Computed values

r2SCAN run on Rb2PdF3Cl (space group Amm2) finished: average volume per atom = 22 Å³/atom
PBEsol run on CO2 (space group C2) finished: average volume per atom = 9 Å³/atom; vs measured: CO2 (Pa-3): volume = 14.82 Å³/atom (150 K, diffraction)
PBEsol run on TiV3C2P2 (space group P3m1) finished: average volume per atom = 11 Å³/atom
r2SCAN0 run on LaYNi2O5 (space group Pm) finished: average volume per atom = 12 Å³/atom